Computed values

With hybrid DFT (HSE06), we obtain for Hg2Mg3Se5 (I-4m2, #119) (under biaxial strain of +0.75% in the (001) plane) a theoretical min. direct gap of 1.446 eV, a strain energy of 0.332 meV atom⁻¹ and a direction-averaged in-plane stress σip (positive for tension) of 0.335 GPa.
Calculations on Nb2SbO7F (Cmmm, #65) (+3% biaxial (001) strain at constant perpendicular cell length) with hybrid DFT (HSE06) yield a theoretical min. direct gap of 3.131 eV, a strain energy of 35.02 meV atom⁻¹ and a direction-averaged in-plane stress σip (positive for tension) of 14.86 GPa.
With HSE06+D3, we obtain for C5H3BrN2O2 (P1, #1) (under 4 GPa) a theoretical min. direct gap of 3.197 eV and a median photon energy of the optical transitions of 8.461 eV.
Calculations on TiBaS4 (C2/c, #15) with DFT (PBEsol) yield a theoretical min. direct gap of 1.417 eV.
Calculations on Mg2TaN3 (C2/m) with DFT-LDA yield a theoretical min. direct gap of 1.454 eV.
Calculations on Ge2SeTe (Cm, #8) (under biaxial strain of +1.5% in the (001) plane) with GW (G0W0 from r2SCAN) yield a theoretical min. direct gap of 0.930 eV.
With GAM, we obtain for Zn3AsCl3 (Pm, #6) a theoretical min. direct gap of 1.099 eV.
With DFT-LDA, we obtain for ScInAl2N4 (P4/mmm) a theoretical min. direct gap of 1.970 eV.
Calculations on SrTaH7 (P21/m) (at 3 GPa) with HSEsol yield a theoretical min. direct gap of 2.325 eV.
With DFT (r2SCAN), we obtain for BiGaNi2Hf2 (P-4m2, #115) a theoretical min. direct gap of 0.336 eV.
Calculations on Al2YLaO6 (P4/mmm, #123) with vdW-DF-cx yield a theoretical min. direct gap of 3.504 eV.
Calculations on C9H3BCl4F2N2 (P-1, #2) (under 1.5 GPa) with HSE06+D3(BJ) yield a theoretical min. direct gap of 2.091 eV.
Calculations on NiFr2F6 (Fm-3m, #225) with hybrid DFT (HSE06) yield a theoretical min. direct gap of 4.579 eV and a median photon energy of the optical transitions of 12.91 eV.
With hybrid DFT (HSE06), we obtain for CdZn2Te3 (Cmc21, #36) a theoretical min. direct gap of 1.931 eV.
With DFT-LDA, we obtain for Cd3STe2 (Imm2, #44) (-3% biaxial (001) strain at constant perpendicular cell length) a theoretical min. direct gap of 0.544 eV.
With GW (G0W0 from HSE06), we obtain for GeSiO4 (F-43m, #216) a theoretical min. direct gap of 8.550 eV.
Calculations on Sn2GeZnSe4 (Pm, #6) with DFT-LDA yield a theoretical min. direct gap of 0.287 eV.
Calculations on Zn3Sn3Se4Te2 (P3m1, #156) with M08-SO (remark: doubtful) yield a theoretical min. direct gap of 2.041 eV.
With CAM-B3LYP, we obtain for Bi2SO5 (Cm, #8) (under 5 GPa) a theoretical min. direct gap of 7.255 eV.
With SCAN, we obtain for Cs2TlPO4 (Imm2) a theoretical min. direct gap of 4.011 eV.
Calculations on Al2Ga3InAs2Sb4 (P1, #1) (+2% uniaxial deformation along [010]) with hybrid DFT (HSE06) yield a theoretical min. direct gap of 0.899 eV, a strain energy of 3.321 meV atom⁻¹ and a uniaxial stress (tension positive) of 1.894 GPa.
With DFT (r2SCAN), we obtain for ZnHg2MgTe4 (P-4m2, #115) a theoretical min. direct gap of 0.745 eV.
Calculations on GaZnAgSe3 (Cm, #8) (uniaxial ε_[010] = +1.5%, ε⊥ = 0) with DFT (r2SCAN) yield a theoretical min. direct gap of 0.548 eV.
Calculations on HfZnSe3 (R-3, #148) (under 6 GPa) with DFT (PBEsol) yield a theoretical min. direct gap of 1.066 eV.
Calculations on GaTl2Cs3O6 (C2/m, #12) (under biaxial strain of +0.75% in the (010) plane) with DFT-LDA yield a theoretical min. direct gap of 1.294 eV.
Calculations on AlY2La3O9 (P3m1, #156) with M11 yield a theoretical min. direct gap of 9.745 eV.
In experiments on unstrained TaLaN2O (alloy, Imma), the band gap is 2.0 eV (optical measurement). With DFT (r2SCAN), we obtain for TaLaN2O (Fmmm, #69) (under biaxial strain of +1.5% in the (001) plane) a theoretical min. direct gap of 0.989 eV.
With HSE06+D3, we obtain for BBr3 (P63/m, #176) (under 8 GPa) a theoretical min. direct gap of 4.212 eV, a Voigt–Reuss–Hill shear modulus of 20.83 GPa, a Young's modulus (Voigt–Reuss–Hill average) of 53.92 GPa, a single-crystal elastic constant C11 of 88.21 GPa, a single-crystal elastic constant C12 of 26.97 GPa and a single-crystal elastic constant C13 of 25.09 GPa.
Calculations on SnHgAg2Se2Te2 (C2, #5) with mBJ yield a theoretical min. direct gap of 0.285 eV.
Calculations on Ga2CaSe2Te2 (Cccm, #66) with HISS yield a theoretical min. direct gap of 2.217 eV and a hole conductivity effective mass (directional harmonic mean) of 0.513 m0.
With r2SCAN+D3(BJ)-ATM, we obtain for C16H20S2 (P-1, #2) (under 2 GPa) a theoretical min. direct gap of 2.546 eV.
Calculations on NaB6C (Amm2, #38) with hybrid DFT (HSE06) yield a theoretical min. direct gap of 2.627 eV and a hole conductivity effective mass (directional harmonic mean) of 0.439 m0.